First-principles data

formula & space group & functional & remark & net magnetic moment μ [Bohr magnetons per atom] & measured \\
\hline
nickelphosphide (Ni$_{3}$P) & - & revPBE & - & 0.00 & - \\
lawrencite (FeCl$_{2}$) & #166 & PBE0 & in its own antiferromagnetic order & 0.00 & saturation moment per atom 1.467 μB (single crystal, in a saturating field, 4.2 K, saturation magnetisation above the metamagnetic transition) \\